When Ag₂Ba₃O₄Br (P4/mmm) is calculated with r2SCAN+rVV10, the formation energy is -1.93 eV/atom.
We ran HSE on β-zinc diphosphate and found that its volume is 10.9 Å³/atom. Measurements on Zn2P2O7 (C2/c) find a volume of 10.96 Å³/atom (diffraction).